DFT results

At the r²SCAN+rVV10 level, Au3IrOF4 (P1) (remark: the magnetic order is undecided) shows a net magnetic moment μ of 0.03 μB/atom. At the r²SCAN+rVV10 level, CuNbSiSb (P4mm, No. 99) shows a net magnetic moment μ of 0.00 μB/atom. According to r²SCAN+U, VFe₂O₄ (Imma, No. 74) has a net magnetic moment μ of 0.14 μB/atom. In the lab, VFe2O4 (cubic inverse spinel, Fd-3m) shows a saturation moment per atom of 0.1043 μB (powder, 77 K, magnetometry). At the r2SCAN level, In₇Si₂ (Cmce, No. 64) shows a net magnetic moment μ of 0.00 μB/atom. At the r2SCAN level, Zn₂CuO₃ (P6₃/mmc, No. 194) (remark: the magnetic order is undecided) shows a net magnetic moment μ of 0.17 μB/atom. At the r²SCAN+U level, Fe₆PbO₁₀ (F23, No. 196) shows a net magnetic moment μ of 0.00 μB/atom. At the HSEsol level, Ta₃K₂Br₉ (C2/m, No. 12) shows a net magnetic moment μ of 0.00 μB/atom. At the r2SCAN level, GeTcO3 (R-3) shows a net magnetic moment μ of 0.00 μB/atom. According to r2SCAN, VCoY₂N₄ (Pmmm, No. 47) has a net magnetic moment μ of 0.00 μB/atom. According to r2SCAN, Sc9C2S8 (P-1) has a net magnetic moment μ of 0.00 μB/atom. At the r²SCAN+rVV10 level, CoAg₂Ge₂Te₅ (Pc, No. 7) (remark: the magnetic order is undecided) shows a net magnetic moment μ of 0.10 μB/atom. At the r2SCAN level, Sr5C2Te (Cm) shows a net magnetic moment μ of 0.07 μB/atom. According to r2SCAN, Mn₄Si₃ (R3̄, No. 148) has a net magnetic moment μ of 1.45 μB/atom. According to r2SCAN, γ-MoC (P6̄m2, No. 187) has a net magnetic moment μ of 0.00 μB/atom. According to r2SCAN, Fe₆Ca₅O₁₄ (Cmc2₁, No. 36) has a net magnetic moment μ of 0.00 μB/atom. According to r2SCAN, Zr₂GeO₂ (Pmma, No. 51) has a net magnetic moment μ of 0.00 μB/atom. According to r2SCAN, NbIn₂O₃ (P1, No. 1) has a net magnetic moment μ of 0.00 μB/atom. At the r2SCAN level, B₃O₃N (Cm, No. 8) shows a net magnetic moment μ of 0.00 μB/atom. According to r2SCAN, Y5B (Pmc21) (remark: the magnetic order is undecided) has a net magnetic moment μ of 0.51 μB/atom. At the r²SCAN+rVV10 level, V4SiAs4 (P21/m) shows a net magnetic moment μ of 0.00 μB/atom. According to r2SCAN, Rb2SrBeH6 (P3) has a net magnetic moment μ of 0.00 μB/atom. According to r2SCAN, RuW₂Si₃ (P3, No. 143) has a net magnetic moment μ of 0.00 μB/atom. According to r2SCAN, Ba2HfReN5 (Cmcm) has a net magnetic moment μ of 0.00 μB/atom. According to r2SCAN, Mn₃Ti₅C (P4/mmm, No. 123) (remark: the magnetic order is undecided) has a net magnetic moment μ of 0.18 μB/atom. According to r²SCAN+U, Mn₆ZnO₇ (R3, No. 146) has a net magnetic moment μ of 0.00 μB/atom. At the r2SCAN level, Co₂ThPrC₂ (P4̄m2, No. 115) (remark: 4f moments left out) shows a net magnetic moment μ of 0.00 μB/atom. According to r²SCAN+rVV10, SnAc₆PbRb₂Te₆ (Fm3̄m, No. 225) has a net magnetic moment μ of 0.00 μB/atom. At the r²SCAN+rVV10 level, NbInF₈ (P2/c, No. 13) shows a net magnetic moment μ of 0.00 μB/atom. At the PBEsol level, Cu₃Ni₉Ge₁₀Si₂ (Pm, No. 6) shows a net magnetic moment μ of 0.00 μB/atom. At the r²SCAN+U level, MoMn₂MgO₆ (P2₁, No. 4) shows a net magnetic moment μ of 0.00 μB/atom. At the r2SCAN level, Mg3N2 (Ia-3) shows a net magnetic moment μ of 0.00 μB/atom. At the r2SCAN level, Ba7B38O6 (R-3) shows a net magnetic moment μ of 0.00 μB/atom.